{"compound": "Co2Ni2SiGe", "space_group": "P-6m2", "system": "pressure: 8 GPa", "method": "PBE", "near-Fermi-level density of states (DOS, window half-width ≈ 0.2 eV) [states/eV per atom]": 0.704}
{"compound": "L12 PtNi3", "method": "PBE", "near-Fermi-level density of states (DOS, window half-width ≈ 0.2 eV) [states/eV per atom]": 1.621, "mean magnitude of the group velocity on the Fermi surface [10⁵ m/s]": 2.549, "spin polarization near the Fermi level [%]": -67.72, "max. atomic spin moment m_s [Bohr magnetons]": 0.754}
{"compound": "LaTe", "space_group": "Pm-3m", "method": "AM05", "near-Fermi-level density of states (DOS, window half-width ≈ 0.2 eV) [states/eV per atom]": 1.036, "mean magnitude of the group velocity on the Fermi surface [10⁵ m/s]": 3.746}
{"compound": "HfSnS4", "space_group": "Cmmm", "system": "pressure: 1.5 GPa", "method": "RPBE", "near-Fermi-level density of states (DOS, window half-width ≈ 0.2 eV) [states/eV per atom]": 0.060}
{"compound": "hexagonal close-packed Sn", "method": "SCAN", "near-Fermi-level density of states (DOS, window half-width ≈ 0.2 eV) [states/eV per atom]": 0.490}
{"compound": "MnVO4", "space_group": "Cmmm", "method": "PBEsol", "near-Fermi-level density of states (DOS, window half-width ≈ 0.2 eV) [states/eV per atom]": 0.482, "spin polarization near the Fermi level [%]": -36.15, "max. atomic spin moment m_s [Bohr magnetons]": 2.357}
{"compound": "SrPd2Ge2", "space_group": "I4/mmm", "method": "PBEsol", "near-Fermi-level density of states (DOS, window half-width ≈ 0.2 eV) [states/eV per atom]": 0.557, "Drude ħω_p (rms average over x, y and z) [eV]": 5.345, "intraband plasma energy for polarisation parallel to the basal plane [eV]": 5.228, "Drude ħω_p (c-axis component) [eV]": 5.571, "direction-averaged resistivity scaling figure of merit (ρ_0λ) [10⁻¹⁶ Ω m²]": 11.13, "ab-plane ρ × λ [10⁻¹⁶ Ω m²]": 10.85}
{"compound": "CoNi3Si4", "space_group": "R3", "method": "r²SCAN", "near-Fermi-level density of states (DOS, window half-width ≈ 0.2 eV) [states/eV per atom]": 0.260}
{"compound": "LiCuAl2", "space_group": "P-3m1", "method": "PBE", "near-Fermi-level density of states (DOS, window half-width ≈ 0.2 eV) [states/eV per atom]": 0.283, "mean magnitude of the group velocity on the Fermi surface [10⁵ m/s]": 9.261}
{"compound": "Ag3Cd", "space_group": "P63/mmc", "system": "+0.75% [0001] uniaxial strain", "method": "PBEsol", "near-Fermi-level density of states (DOS, window half-width ≈ 0.2 eV) [states/eV per atom]": 0.229, "strain-induced change in total energy [meV per atom]": 0.343, "axial stress under uniaxial loading (tensile positive) [GPa]": 1.141}
{"compound": "CuCdPb2O4", "space_group": "P4mm", "method": "LDA+U", "near-Fermi-level density of states (DOS, window half-width ≈ 0.2 eV) [states/eV per atom]": 0.268}
{"compound": "TaCr3Si4", "space_group": "R3", "system": "+3% uniaxial strain along [0001]", "method": "PBEsol", "near-Fermi-level density of states (DOS, window half-width ≈ 0.2 eV) [states/eV per atom]": 0.909, "strain-induced change in total energy [meV per atom]": 10.23, "axial stress under uniaxial loading (tensile positive) [GPa]": 8.516}
{"compound": "IrNi3GeSi3", "space_group": "Pm", "method": "PBE", "near-Fermi-level density of states (DOS, window half-width ≈ 0.2 eV) [states/eV per atom]": 0.277}
{"compound": "ZrAgTeSe", "space_group": "R3m", "system": "pressure: 8 GPa", "method": "BLYP", "near-Fermi-level density of states (DOS, window half-width ≈ 0.2 eV) [states/eV per atom]": 0.567, "mean magnitude of the group velocity on the Fermi surface [10⁵ m/s]": 4.284}
{"compound": "MnP-type NiSi", "system": "+1.2% [001] uniaxial strain", "method": "PBE", "near-Fermi-level density of states (DOS, window half-width ≈ 0.2 eV) [states/eV per atom]": 0.302, "strain-induced change in total energy [meV per atom]": 0.643, "axial stress under uniaxial loading (tensile positive) [GPa]": 1.391}
{"compound": "HfZrAs3Se", "space_group": "P4mm", "system": "+1% (110) biaxial strain", "method": "LDA", "near-Fermi-level density of states (DOS, window half-width ≈ 0.2 eV) [states/eV per atom]": 0.195, "strain-induced change in total energy [meV per atom]": 3.319, "mean biaxial stress (tension positive) [GPa]": 2.745}
{"compound": "TaSnPtS6", "space_group": "P3m1", "system": "pressure: 1 GPa", "method": "r²SCAN", "near-Fermi-level density of states (DOS, window half-width ≈ 0.2 eV) [states/eV per atom]": 0.223}
{"compound": "CaGaAl2As", "space_group": "P3m1", "system": "-1% [0001] uniaxial strain", "method": "revTPSS", "near-Fermi-level density of states (DOS, window half-width ≈ 0.2 eV) [states/eV per atom]": 0.220}
{"compound": "TaWCr2N2", "space_group": "P4mm", "method": "LDA", "remark": "doubtful", "near-Fermi-level density of states (DOS, window half-width ≈ 0.2 eV) [states/eV per atom]": 0.400}
{"compound": "PdCuIn", "space_group": "P3m1", "system": "on the lattice of AuCuIn", "method": "PBE", "near-Fermi-level density of states (DOS, window half-width ≈ 0.2 eV) [states/eV per atom]": 0.377}
{"compound": "AgHgO", "space_group": "P4/mmm", "method": "PBE", "near-Fermi-level density of states (DOS, window half-width ≈ 0.2 eV) [states/eV per atom]": 0.401, "mean magnitude of the group velocity on the Fermi surface [10⁵ m/s]": 5.267, "c11 [GPa]": 62.78, "c12 [GPa]": 44.89, "c13 [GPa]": 47.85, "c33 [GPa]": 176.2}
{"compound": "HfV2O6", "space_group": "C222", "system": "-3% (100) biaxial strain", "method": "r²SCAN", "near-Fermi-level density of states (DOS, window half-width ≈ 0.2 eV) [states/eV per atom]": 0.179, "spin polarization near the Fermi level [%]": 100, "max. atomic spin moment m_s [Bohr magnetons]": 0.991}
{"compound": "D0a NbNi3", "method": "PBEsol", "near-Fermi-level density of states (DOS, window half-width ≈ 0.2 eV) [states/eV per atom]": 0.651}
{"compound": "MgCu2-type ZrFe2", "system": "-0.75% [110] uniaxial strain", "method": "PBE", "near-Fermi-level density of states (DOS, window half-width ≈ 0.2 eV) [states/eV per atom]": 0.697, "spin polarization near the Fermi level [%]": -13.41, "max. atomic spin moment m_s [Bohr magnetons]": 1.904, "experiment": "ZrFe2 (Fd-3m): ordered moment = 2.11 μB (for Fe, leaving out a diffuse negative magnetisation, at 4.2 K, by polarised neutron diffraction, on a single crystal)"}
{"compound": "Ru2PtNiSi4", "space_group": "Pm", "method": "LDA", "near-Fermi-level density of states (DOS, window half-width ≈ 0.2 eV) [states/eV per atom]": 0.218}
{"compound": "TiSe2", "system": "freestanding sheet", "method": "LDA", "near-Fermi-level density of states (DOS, window half-width ≈ 0.2 eV) [states/eV per atom]": 0.303}
{"compound": "ZrNiP", "space_group": "P-62m", "method": "PW91", "near-Fermi-level density of states (DOS, window half-width ≈ 0.2 eV) [states/eV per atom]": 0.744}
{"compound": "TiSSe", "space_group": "P3m1", "method": "LDA", "near-Fermi-level density of states (DOS, window half-width ≈ 0.2 eV) [states/eV per atom]": 0.269, "mean magnitude of the group velocity on the Fermi surface [10⁵ m/s]": 3.719}
{"compound": "PtAu", "space_group": "P4/mmm", "system": "+1% (110) biaxial strain", "method": "r2SCAN+rVV10", "near-Fermi-level density of states (DOS, window half-width ≈ 0.2 eV) [states/eV per atom]": 0.708, "mean magnitude of the group velocity on the Fermi surface [10⁵ m/s]": 5.463, "strain-induced change in total energy [meV per atom]": 1.243, "mean biaxial stress (tension positive) [GPa]": 1.113}
{"compound": "BaSrPd4As4", "space_group": "C2/m", "method": "r²SCAN", "near-Fermi-level density of states (DOS, window half-width ≈ 0.2 eV) [states/eV per atom]": 0.435}
{"compound": "YPt2InP", "space_group": "P4/nmm", "system": "pressure: 10 GPa", "method": "LAK", "near-Fermi-level density of states (DOS, window half-width ≈ 0.2 eV) [states/eV per atom]": 0.487}
{"compound": "WTe2", "system": "freestanding sheet, +3% in-plane uniaxial strain perpendicular to the shortest lattice vector, other dimensions fixed", "method": "PBEsol", "near-Fermi-level density of states (DOS, window half-width ≈ 0.2 eV) [states/eV per atom]": 0.201, "strain-induced change in total energy [meV per atom]": 11.82, "uniaxial membrane stress (negative in compression) [N/m]": 3.442}